As measured, Cu2TlSe2 (I4/mmm) has a = 3.852 Å (X-ray diffraction). With DFT (PBEsol), we obtain for Cu2TlSe2 in No. 139 an a-axis lattice constant of 3.783 Å, a c lattice constant of 14.10 Å, a ρ of 8.055 g/cc and a mean nearest-neighbour (NN) spacing of 2.617 Å. Calculations on ordered W0.75Mo0.25S2 in No. 187 (-1.5% biaxial strain parallel to (0001)) with PBE+D3(BJ) yield an a-axis lattice constant of 3.106 Å, a c lattice constant of 24.38 Å, a ρ of 7.372 g/cc, a mean nearest-neighbour (NN) spacing of 2.396 Å, a shortest center-to-vertex distance in the S coordination polyhedron of 2.390 Å and a longest center-to-vertex distance in the S coordination polyhedron of 2.398 Å. In the lab, unstrained PbI2 (P-3m1) shows a = 4.54 Å. In the lab, unstrained PbI2 (hexagonal, layered, P-3m1) shows a density of 6.2 g/cm³. With PBE+D3(BJ), we obtain for 2H-PbI2 in P-3m1 (-0.75% biaxial strain in the (0001) plane) an a-axis lattice constant of 4.524 Å, a c lattice constant of 7.026 Å, a ρ of 6.146 g/cc, a mean nearest-neighbour (NN) spacing of 3.235 Å, a shortest center-to-vertex distance in the Pb coordination polyhedron of 3.235 Å and a longest center-to-vertex distance in the Pb coordination polyhedron of 3.235 Å. Calculations on AgNiF4 in No. 14 with PBE+U yield an a-axis lattice constant of 5.757 Å, a lattice parameter b of 4.922 Å, a c lattice constant of 5.822 Å and a ∠(a, c) of the conventional cell of 107.0 °. Calculations on Co3NiSb12 in No. 148 with DFT (PBE) yield an a-axis lattice constant of 12.94 Å and a c lattice constant of 7.910 Å. With DFT (PBE), we obtain for ordered YTa0.5Nb0.5O4 in No. 3 (ε_[010] = +3%, uniaxial) an a-axis lattice constant of 5.114 Å, a lattice parameter b of 5.673 Å, a c lattice constant of 5.300 Å, a ρ of 6.290 g/cc, a mean nearest-neighbour (NN) spacing of 1.983 Å and a shortest center-to-vertex distance in the Nb coordination polyhedron of 1.866 Å. Calculations on Mn2FeNi9 in No. 65 (-1% biaxial strain parallel to (001)) with DFT (PBEsol) yield an a-axis lattice constant of 4.899 Å, a lattice parameter b of 14.71 Å, a c lattice constant of 3.545 Å, a ρ of 9.025 g/cc, a mean nearest-neighbour (NN) spacing of 2.436 Å and a shortest center-to-vertex distance in the Ni coordination polyhedron of 2.425 Å. Calculations on ordered NbS0.75Se1.25 in No. 156 (-1.5% biaxial strain parallel to (0001)) with PBE+D3(BJ) yield an a-axis lattice constant of 3.327 Å, a c lattice constant of 24.07 Å, a ρ of 6.210 g/cc, a mean nearest-neighbour (NN) spacing of 2.518 Å, a shortest center-to-vertex distance in the Nb coordination polyhedron of 2.454 Å and a longest center-to-vertex distance in the Nb coordination polyhedron of 2.592 Å. With PBE+D3(BJ), we obtain for VSn3S6Se2 in No. 10 (+1.6% biaxial strain parallel to (001)) an a-axis lattice constant of 6.496 Å, a lattice parameter b of 3.638 Å, a c lattice constant of 11.25 Å, a ρ of 4.731 g/cc, a mean nearest-neighbour (NN) spacing of 2.534 Å and a shortest center-to-vertex distance in the V coordination polyhedron of 2.434 Å. With DFT (PBE), we obtain for FeCo3S8 in No. 148 an a-axis lattice constant of 7.757 Å, a c lattice constant of 9.507 Å, a ρ of 4.919 g/cc and a mean nearest-neighbour (NN) spacing of 2.212 Å. With DFT (PBEsol), we obtain for TiNbSi2 in No. 71 an a-axis lattice constant of 3.537 Å, a lattice parameter b of 4.475 Å, a c lattice constant of 7.504 Å, a ρ of 5.507 g/cc, a mean nearest-neighbour (NN) spacing of 2.566 Å and a shortest center-to-vertex distance in the Si coordination polyhedron of 2.554 Å. As measured, KScMo2O8 (P-3m1) at ambient pressure has a = 5.774, c = 7.219 Å (X-ray diffraction) and a density of 3.22 g/cm³ (directly measured density). Calculations on KScMo2O8 (potassium scandium double molybdate) in No. 164 (under an applied pressure of 1.5 GPa) with DFT (PBEsol) yield an a-axis lattice constant of 5.751 Å, a c lattice constant of 6.970 Å, a ρ of 3.361 g/cc, a mean nearest-neighbour (NN) spacing of 1.867 Å and an average of the 6 shortest interatomic distances from the Sc site of 2.070 Å. With rev-vdW-DF2, we obtain for CdSiSe2 in No. 187 (ε_[0001] = -2%, uniaxial) an a-axis lattice constant of 4.426 Å, a c lattice constant of 12.31 Å, a ρ of 4.743 g/cc, a mean nearest-neighbour (NN) spacing of 2.520 Å, a shortest center-to-vertex distance in the Cd coordination polyhedron of 2.707 Å and a longest center-to-vertex distance in the Cd coordination polyhedron of 2.756 Å. Calculations on Cd2AsCl in No. 156 (under an applied pressure of 6 GPa) with DFT (PBEsol) yield an a-axis lattice constant of 4.490 Å, a c lattice constant of 5.418 Å, a ρ of 5.883 g/cc, a mean nearest-neighbour (NN) spacing of 2.593 Å, a shortest center-to-vertex distance in the Cl coordination polyhedron of 2.593 Å and a longest center-to-vertex distance in the Cl coordination polyhedron of 2.709 Å. As measured, Pd5In3 (Pbam) has a = 5.6, b = 11.02, c = 4.239 Å (diffraction, on the paper's own axes). Calculations on Pd5In3 in No. 55 with DFT (PBE) yield an a-axis lattice constant of 5.749 Å, a lattice parameter b of 11.32 Å, a c lattice constant of 4.244 Å, a ρ of 10.53 g/cc, a mean nearest-neighbour (NN) spacing of 2.769 Å and a shortest center-to-vertex distance in the Pd coordination polyhedron of 2.724 Å. Calculations on Hf2IrAgSn2 in No. 160 with DFT-LDA yield an a-axis lattice constant of 4.454 Å, a c lattice constant of 21.74 Å, a ρ of 11.93 g/cc, a mean nearest-neighbour (NN) spacing of 2.675 Å, a shortest center-to-vertex distance in the Sn coordination polyhedron of 2.693 Å and a longest center-to-vertex distance in the Sn coordination polyhedron of 3.132 Å.